{"formula": "CaMoO4 (calcium molybdate)", "sg": "I4_1/amd", "case": "vanadium atom occupying a molybdenum lattice site, substituted fraction x = 1/6", "experiment": "undoped CaMoO4 (tetragonal scheelite, I41/a): band gap 3.79 eV (powder, UV-vis diffuse reflectance)", "xc": "PBEsol", "calculated widest gap near the Fermi level [eV]": 3.463, "calculated gap between filled and empty levels [eV]": 0.131}